First-principles data

[PBEsol+D3(BJ)] fcc indium metal: cell volume per atom = 24.0 Å³/atom; vs lab value: In (I4/mmm): volume = 25.49 Å³/atom (diffraction)
[GFN1-xTB (tight binding)] ordered InP0.75As0.25 (P-4m2): cell volume per atom = 26.9 Å³/atom
[PBEsol] Ti2NbN3 (I4/mmm), -1.2% isotropic strain within the (001) plane: cell volume per atom = 9.6 Å³/atom
[PBE+D3(BJ)] elemental selenium (Pm-3m), initial structure: R-3m: cell volume per atom = 21.8 Å³/atom; vs lab value: Se (P21/c): volume = 29.25 Å³/atom (150 K, diffraction)
[PBE] ordered Zr0.25Ti0.75N (C2/m), +2% isotropic strain within the (010) plane: cell volume per atom = 10.6 Å³/atom
[PET-OMat-S (machine-learned potential)] ordered PtGe0.25Si0.75 (Pm): cell volume per atom = 15.7 Å³/atom
[PBE] Ba2ZrNbO6 (Fm-3m): cell volume per atom = 14.8 Å³/atom
[PET-OMat-S (machine-learned potential)] K2CdSe2O6 (R-3m), +1% isotropic strain within the (0001) plane: cell volume per atom = 17.4 Å³/atom; vs lab value: unstrained K2CdSe2O6 (R-3m): volume = 16.14 Å³/atom (298 K, diffraction)
[PBEsol] Ti2Nb3CN4 (Immm): cell volume per atom = 10.1 Å³/atom
[r2SCAN] ordered In0.5AlGa0.5O3 (R3), +3% isotropic strain within the (0001) plane: cell volume per atom = 10.1 Å³/atom
[PBE+U] CsCrS2O8 (P321): cell volume per atom = 16.9 Å³/atom
[PET-OMat-S (machine-learned potential)] Pb2HfTiS6 (Amm2): cell volume per atom = 24.7 Å³/atom
[PBE] BaHfCCl (R3m): cell volume per atom = 20.9 Å³/atom
[r2SCAN] ordered In0.75Ga0.25N (Pm): cell volume per atom = 14.5 Å³/atom
[PBEsol] Sr2SnTiO6 (P4/mmm): cell volume per atom = 12.6 Å³/atom
[PBEsol] Ti2CuZnSi4 (P-4m2), +3.6% isotropic strain within the (110) plane: cell volume per atom = 14.4 Å³/atom
[PBEsol] B2 NiGa (Pm-3m): cell volume per atom = 11.9 Å³/atom; vs lab value: volume = 12.02 Å³/atom (diffraction)
[PBEsol] monoclinic titanium(II) oxide, -1% isotropic strain within the (001) plane: cell volume per atom = 10.3 Å³/atom; vs lab value: unstrained TiO (C2/m): volume = 10.80 Å³/atom (diffraction)
[MACE-MPA-0 (machine-learned potential)] EuSrTi2O6 (I-42m), +2% biaxial strain in the (100) plane: cell volume per atom = 12.5 Å³/atom
[PBEsol] ZrGe2Si3N8 (C2): cell volume per atom = 11.0 Å³/atom
[r2SCAN] Ag3Zn (Pm-3m): cell volume per atom = 16.5 Å³/atom
[PBE] TaVO5 (Pm), P = 1.5 GPa: cell volume per atom = 12.6 Å³/atom; vs lab value: TaVO5 (Pnma) at ambient pressure: volume = 16.19 Å³/atom (diffraction)
[RPBE] TaWMo2P4 (Pmm2), -1.6% isotropic strain within the (001) plane: cell volume per atom = 14.9 Å³/atom
[PBEsol] AgCuSnSe3 (Cm): cell volume per atom = 24.8 Å³/atom